1. ordered SnS₀.₆Te₀.₄ (space group C2/m): optB88-vdW (remark: doubtful: the gap is so narrow that the bands may be crossed or inverted) computed Eg^dir 0.086 eV
2. rubidium yttrium scandium sulfide (Rb₂YScS₄) (space group P2/m): MACE-MPA-0 (machine-learned potential) (remark: without LO-TO splitting) highest-frequency Γ mode without LO–TO splitting 290 cm^-1
3. calcium niobium oxide (Ca₄Nb₂O₉) (space group P6₃/m): LDA (remark: doubtful: it includes the strain energy of another functional's geometry) formation energy from the elements -3.34 eV atom⁻¹
4. In3 S1 Se1 (space group P2/m): LDA formation energy from the elements -0.44 eV atom⁻¹
5. cubic Rb₂SiF₆ (space group Fm3̄m): LDA volume 14.9 Å³/atom
6. Hf2 La2 O5 Se2 (space group I4/mmm): r2SCAN+D3(BJ) static k value 15.1
7. titanium palladium germanide (TiPdGe) (space group P6̄2m): N12 volume 15.2 Å³/atom [measured: volume = 15.52 Å³/atom (293 K, diffraction)]
8. As2 Au6 O6 S1 Se1 (space group R3), using the Ag₆As₂O₆SeS cell parameters: r2SCAN average nearest-neighbor distance 1.875 Å, Au-site bond distance averaged over the first neighbor shell 2.380 Å
9. Br2 F2 K1 Rb1 (space group Cmcm): r2SCAN lattice constant a 5.585 Å, length of lattice vector b 19.51 Å, c-axis length 5.588 Å, ρ 3.516 g/cm^3, average nearest-neighbor distance 2.513 Å, smallest first-neighbour distance of fluorine 2.459 Å
10. tetragonal Cu₂CdGeSe₄: PET-OMAD-S (machine-learned potential) (remark: without LO-TO splitting) highest-frequency Γ mode without LO–TO splitting 258 cm^-1 [measured: Cu2CdGeSe4 (Pmn21): highest zone-centre phonon = 277 cm⁻¹ (powder, 295 K, micro-Raman)]
11. Pb2HfTiO6 (space group Imm2): r2SCAN bulk modulus B 120 GPa
12. Li5NbO5 (space group C2/m): vdW-DF2 computed Eg^dir 3.132 eV
13. zinc-blende BeS, biaxially strained by +1.5% in the (001) plane: DD-r2SCANH computed Eg^dir 7.437 eV
14. gallium aluminum phosphide (GaAl₅P₆) (space group P4̄m2), 4 GPa: LDA computed Eg^dir 1.331 eV
15. Li5 P1 Te1 (space group P4/mmm): r2SCAN formation energy from the elements -0.88 eV atom⁻¹
16. indium tungsten oxide (In₂WO₆) (space group P3̄1m): LDA volume 11.6 Å³/atom
17. PdAu₇ intermetallic (space group Fm3̄m): TPSS volume 17.1 Å³/atom
18. rutile SnO2 (space group P42/mnm), +1.5% biaxial strain in the (100) plane: PBEsol lowest ω_opt(Γ) (< 0 if imaginary) 110.4 cm^-1
19. MgTaNi₂ intermetallic (space group P4/mmm): LAK electronic density of states near the Fermi level (within about 0.2 eV) 0.512 states/eV per atom, average electron speed at the Fermi level 4.305 10⁵ m/s
20. tungsten titanium molybdenum carbide (WTiMo₂C₄) (space group Pmm2): PBEsol volume 10.3 Å³/atom
21. Cs2MgSnTe4 (space group I-42m): PBEsol c13 7.57 GPa, c33 44.73 GPa, c44 8.11 GPa, VRH Poisson's ratio 0.272, polycrystalline longitudinal sound velocity 2.385 km/s, transverse elastic wave velocity in the polycrystal 1.336 km/s
22. B1 Ga2 P3 (space group Cmc2₁): LDA (remark: doubtful: it includes the strain energy of another functional's geometry) alloy formation enthalpy from the P63mc parent compounds GaP and BP 80.78 meV atom⁻¹
23. NiTa2O6 (space group P42/mnm): r2SCAN largest on-site spin moment 1.689 Bohr magnetons [measured: ordered moment = 1.93 μB (tri-rutile, for Ni, 2 K, neutron powder diffraction)]
24. ReInAl₂ intermetallic (space group I4/mmm): HSE06 (remark: without LO-TO splitting) highest-frequency Γ mode without LO–TO splitting 319 cm^-1
25. Ca₂Ag₃ intermetallic (space group P3̄m1): HSE06 electronic density of states near the Fermi level (within about 0.2 eV) 0.450 states/eV per atom
26. molybdenum indium carbide (Mo₂InC) (space group R3m): BEEF-vdW electronic density of states near the Fermi level (within about 0.2 eV) 0.625 states/eV per atom, average electron speed at the Fermi level 4.185 10⁵ m/s
27. AgCdSn (space group I4mm): LDA (remark: doubtful) average electron speed at the Fermi level 10.94 10⁵ m/s
28. SrGa2 (space group P6/mmm): PBEsol ρ0λ within the basal plane 16.19 10⁻¹⁶ Ω m², ρλ along the c-axis 32.84 10⁻¹⁶ Ω m²
29. Ba5CaSr2Ta4O18 (space group P-6): r2SCAN volume 16.3 Å³/atom
30. Zr₈AgAuIn₂ intermetallic (space group C2/m), biaxially strained by +1% in the (001) plane: HSE06 (remark: doubtful) elastic strain energy 1.988 meV atom⁻¹
31. Au2 Ge1 La1 Si1 (space group I4mm): PBEsol lowest ω_opt(Γ) (< 0 if imaginary) 44.99 cm^-1
32. Ga2AlNSb2 (space group Imm2): LDA lowest ω_opt(Γ) (< 0 if imaginary) 44.62 cm^-1